Computed values

At the rigid-ion Morse (force field) level, ordered Ge0.4Si0.6O2 (No. 5) (remark: without LO-TO splitting) shows a highest Γ-point phonon frequency of 1039 cm^-1.

At the DFT-r2SCAN level, NbYPb2O6 (No. 225) (in the Ba2YNbO6 lattice) (remark: without LO-TO splitting) shows a highest Γ-point phonon frequency of 808 cm^-1.

According to PET-OMat-S (machine-learned potential), CoNi3B2 (Fmm2) (remark: without LO-TO splitting) has a highest Γ-point phonon frequency of 492 cm^-1.

According to SevenNet-l3i5 (machine-learned potential), an atomically thin sheet of Ge2NBr (remark: without LO-TO splitting) has a highest Γ-point phonon frequency of 540 cm^-1.

According to DFT-PBE, HfZrPb2O6 (No. 8) (remark: without LO-TO splitting) has a highest Γ-point phonon frequency of 696 cm^-1.

According to SevenNet-0 (machine-learned potential), VZr2C (No. 194) (remark: without LO-TO splitting) has a highest Γ-point phonon frequency of 565 cm^-1.

According to MACE-MPA-0 (machine-learned potential), WC-type NbN (remark: without LO-TO splitting) has a highest Γ-point phonon frequency of 547 cm^-1.

According to DFT-PBEsol, α-GaN (+3% biaxial strain parallel to (0001)) (remark: without LO-TO splitting) has a highest Γ-point phonon frequency of 655 cm^-1. Measurements on unstrained GaN (P63mc) find a highest zone-centre phonon of 692 cm⁻¹ (300 K, inelastic x-ray scattering).